## NaRhS$_2$(11$\bar{2}$0) slab [#164], 5.4 Å film
DFT (r2SCAN) results
nearest-neighbor distance averaged over all atoms: 2.415 Å
vertical distance between the film's topmost and bottommost nuclei: 3.872 Å
shortest interatomic distance: 2.272 Å

## CoSi [P21/c], (100) surface, 7.6 Å film
DFT (r2SCAN) results
surface energy per unit area: 2.41 J/m2

## NiGaO3 [R-3], (100) surface, 8.2 Å film
hybrid DFT (HSE06) results
VBM depth below vacuum: 8.61 eV

## PdAg$_2$GaF$_6$ [#2]
DFT (LDA) results
calculated energy band gap: 0.00 eV

## SnGe$_3$(110) slab [#122], 8.3 Å film, hydrogen-capped
DFT-PBEsol results
EA: 3.67 eV

## anticotunnite lithium oxide(001) slab, 5.8 Å film
WC results
calculated energy band gap: 2.47 eV
experiment: bulk Li2O (Fm-3m): band gap = 8.0 eV

## BaRu2AsP [I4mm], Pb substituting for As, 1 in 5
r2SCAN+rVV10 results
electronic density of states near the Fermi level (within about 0.4 eV): 0.377 states/eV per atom

## red lead [#55], iron atom occupying a lead lattice site ($\mathrm{Fe_{Pb}}$) (site 2 of 2), 1 in 12
hybrid DFT (HSE06) results
substitution energy E$_{sub}$: -0.63 eV

## NpAsS [#129]
DFT (r2SCAN) results
net magnetic moment μ: 1.27 μB per atom

## ErHCl [R-3m], sheet, 2 layers
rVV10 results
thickness between the outermost atoms: 15.25 Å
mean interlayer d-spacing: 9.068 Å

## Ba6HfO8 [Fm-3m], neutral Ba vacancy, 30-atom cell, from the pure elements
DFT (r2SCAN) results
defect formation energy: 7.38 eV

## Ca$_3$MnNiO$_6$ [#167]
DD-PBE0 results
remark: not the ground state
calculated max. energy gap near E$_F$: 3.767 eV
calculated gap between the highest occupied and lowest unoccupied levels: 3.767 eV
largest on-site spin moment: 2.634 Bohr magnetons
experiment: ordered moment = 2.2 μB (for Mn, neutron powder diffraction)

## L12 TaCo$_3$, indium atom occupying a cobalt lattice site ($\mathrm{In_{Co}}$), 1 in 24
PET-OMat-S (machine-learned potential) results
substitution energy E$_{sub}$: 1.42 eV

## WMoSe3Te [P-6m2], neutral Te-on-W antisite, 48-atom cell, from the pure elements
vdW-DF2 results
remark: doubtful: it includes the strain energy of another functional's geometry
defect formation energy: 5.77 eV

## HfTi$_3$C$_2$ [#164], neutral carbon vacancy ($\mathrm{V_{C}}$) (next to 2 Hf and 4 Ti), 36-atom cell, from the pure elements
DFT (r2SCAN) results
defect formation energy: 2.80 eV

## Ca$_2$Au$_3$Al$_4$Si$_2$ [#65]
MACE-MPA-0 (machine-learned potential) results
remark: without LO-TO splitting
highest-frequency Γ mode without LO–TO splitting: 354 cm⁻¹